When HfSi (Pnma) is measured, the density is 10.27 g/cm³ (FeB type) and a = 6.889, b = 3.772, c = 5.223 Å (diffraction, on the paper's own axes). r2SCAN gives FeB-type HfSi (Pnma) a calculated density of 10.16 g/cm^3, an average nearest-neighbor distance ⟨dNN⟩ of 2.576 Å, a lattice parameter a of 6.860 Å, a b-axis lattice constant of 3.771 Å, a lattice constant c of 5.222 Å and a mean bond length between the Hf site and its 7 nearest neighbours of 2.744 Å. r2SCAN predicts that Y₂ScAg₃O₆ (C2/m, No. 12) has a calculated density of 5.719 g/cm^3, an average nearest-neighbor distance ⟨dNN⟩ of 2.104 Å, a lattice parameter a of 5.891 Å, a b-axis lattice constant of 10.21 Å, a lattice constant c of 6.506 Å and a conventional-cell β of 107.6 degrees. r2SCAN gives Ta₄C₃Si (Pmm2, No. 25) a calculated density of 12.63 g/cm^3, an average nearest-neighbor distance ⟨dNN⟩ of 2.266 Å, a lattice parameter a of 3.035 Å, a b-axis lattice constant of 6.475 Å, a lattice constant c of 5.273 Å and a mean bond length between the Ta site and its 6 nearest neighbours of 2.378 Å. r2SCAN predicts that LaNi₂Ge (R3̄m, No. 166) has a calculated density of 7.585 g/cm^3, an average nearest-neighbor distance ⟨dNN⟩ of 2.542 Å, a lattice parameter a of 4.085 Å, a lattice constant c of 14.95 Å and a mean bond length between the Ge site and its 6 nearest neighbours of 2.404 Å.